First-principles data

Sc12Co6Al in Im-3; r²SCAN; shear modulus 41 GPa; Young modulus 104 GPa
SrHI in P4/nmm; diffusion Monte Carlo on cohesion (with LDA's fixed nodes); DMC cohesive energy 3.18 eV/atom
Li4BaSb2 in R-3m; HSE; theoretical bandgap 1.02 eV
SrCaH4 in Pnma; HSE; theoretical E_g (direct) 4.43 eV
PdAg4Au7 in P-1, (100) face; r²SCAN; surface formation energy 0.95 J m-2
NaLiFe2Sn4O12 in C2; HSE; net magnetic moment μ 0.00 μB/atom
Pt5InSi in P4/mmm; r²SCAN; E_form -0.60 eV/atom
GeAs in R3m; AFQMC on cohesion (against r2SCAN); change in cohesive energy on going from DFT to auxiliary-field QMC 0.10 eV/atom
Ta2WOs in Fm-3m, (331) surface; r²SCAN; surface formation energy 3.52 J m-2
Na2Ca2Ta3O10 in I4/mmm; r²SCAN; net magnetic moment μ 0.00 μB/atom
Th2Cu2Sn in Cmmm; r2SCAN+rVV10; shear modulus 36 GPa; Young modulus 95 GPa
CaB4 in P4/mbm, (221) surface; r²SCAN; surface formation energy 1.93 J m-2
knebelite (MnFeSiO4); r2SCAN+U; atomic volume 11.4 Å³/atom
Ba3Al3N5 in P-1; r²SCAN; shear modulus 47 GPa; Young modulus 121 GPa
YPt2Zn4 in P42/mnm, (210) face; r²SCAN; surface formation energy 1.30 J m-2
Sc4SiN3 in C2/m; HSE; net magnetic moment μ 0.00 μB/atom
Rb2WS4 in Pnma; HSE; B (HSE06) 12 GPa; HSE06 shear modulus G 6 GPa; modulus of elasticity (HSE06) 17 GPa
BaHgS2 in Pmc21; r2SCAN+rVV10; shear modulus 20 GPa; Young modulus 51 GPa
Na2CoO3 in Cmc21; the RPA on the volume (on r2SCAN's orbitals); V_RPA 14.31 Å³/atom
SrMg4Au in Pmma; r²SCAN; E_form -0.34 eV/atom
defect chalcopyrite CdGa2Te4 in I-4; r²SCAN; atomic volume 32.8 Å³/atom; vs expt.: volume 31.32 Å³/atom (diffraction)
ordered Hg0.75Cd0.25S in I-42m, (102) face; r2SCAN+rVV10; surface formation energy 0.42 J m-2
brizziite (NaSbO3); diffusion Monte Carlo on cohesion (with LDA's fixed nodes, against r2SCAN); cohesive energy correction ΔE_coh from diffusion quantum Monte Carlo 0.08 eV/atom
Mn3W(PO4)6 in R3; r2SCAN+U; B_0 73 GPa